DFT-r2SCAN predicts that BaSrO₄ in Cmmm, #65 ((100) plane strained biaxially by +0.5%) (remark: doubtful: two programs disagree under PBEsol) has a static dielectric constant of 19.2.

DFT-PBEsol gives Sc2RuAl in Fm-3m (on the lattice of Sc2RuCo) a density of states within about 0.2 eV of the Fermi level of 0.506 states/eV per atom, a mean Fermi velocity of 4.792 10⁵ m/s, a Drude plasma energy (mean over directions) of 4.614 eV and a resistivity times mean free path, ρλ (mean over directions) of 11.48 10⁻¹⁶ Ω m².

HSE06+BSE predicts that AgGaC₄N₄ in P-43m, #215 has a binding energy of the lowest direct exciton of 1.983 eV, an energy of the lowest bright exciton of 3.989 eV and a refractive index at 589 nm with excitons of 1.664.

DFT-PBEsol predicts that NbTi₃CN₃ in P3m1, #156 has a spin polarisation near the Fermi level of 16.68 %, a shear modulus (Hill average) of 140.7 GPa, a Young's modulus (Hill average) of 360.3 GPa, an elastic constant C11 of 508.0 GPa, an elastic constant C12 of 169.4 GPa and an elastic constant C13 of 97.62 GPa.

DFT-r2SCAN predicts that LaNiAl in C2/m has a phonon-limited resistivity at 300 K of 42.9 μΩ cm.

DFT-PBEsol predicts that HfRuRhGa in F-43m, #216 has a volume of 14.9 Å³/atom.

SCAN gives RbKSeS in P3m1, #156 a formation energy of -1.10 eV/atom.

In the lab, unstrained AgAlS2 (chalcopyrite, I-42d) shows a density of 3.94 g/cm³. In the lab, unstrained AgAlS2 (P3m1) shows a = 3.5, c = 6.84 Å (diffraction). DFT-PBEsol predicts that AgAlS2 in P3m1 (+1.5% biaxial strain in the (11-20) plane) has a lattice constant a of 3.525 Å, a lattice constant c of 6.854 Å, a density of 4.540 g/cm³, a mean distance to the nearest neighbour of 2.404 Å, a shortest distance from Ag to its first shell of neighbours of 2.417 Å and a longest distance from Ag to its first shell of neighbours of 2.707 Å.

DFT (LDA) gives Ge₄S₇O in P1, #1 a formation energy of -0.53 eV/atom.

HISS gives VWMo₂Si₈ in P4/mmm, #123 (remark: without LO-TO splitting) a highest zone-center phonon frequency of 468 cm-1.

SevenNet-l3i5 (machine-learned potential) predicts that Pb₂SnNbO₆ in R3m, #160 has an elastic constant C11 of 97.32 GPa, an elastic constant C12 of 63.67 GPa, an elastic constant C13 of 15.77 GPa, an elastic constant C33 of 56.03 GPa and an elastic constant C44 of 0.16 GPa.

DFT-PBEsol gives InAl3P2Bi2 in Cmm2 an elastic Debye temperature of 252.2 K.

DFT-r2SCAN gives Mo₂NbSb in P4₂/mmc, #131 a density of 9.909 g/cm³, a mean distance to the nearest neighbour of 2.636 Å, a lattice constant a of 5.142 Å, a lattice constant c of 5.153 Å and a mean distance from the Mo site to its 14 nearest neighbours of 2.989 Å.

B3LYP gives BeZn3Te3S in Cm a calculated band gap of 2.85 eV.

MACE-MPA-0 (machine-learned potential) gives TaCu₂Al in P4mm, #99 a volume of 14.1 Å³/atom.

DFT-HSE06 predicts that Pb₇CdTe₈ in Pmmm, #47 has a formation energy of -0.45 eV/atom.